How well do first-principles methods describe HoAu3Al7 (R-3c)?

Volume. Calculations give 17.59 Å³/atom with DFT-PBEsol, 17.6 Å³/atom with r2SCAN+rVV10 and 17.75 Å³/atom with DFT-r2SCAN. In the lab it is 17.58 Å³/atom (diffraction).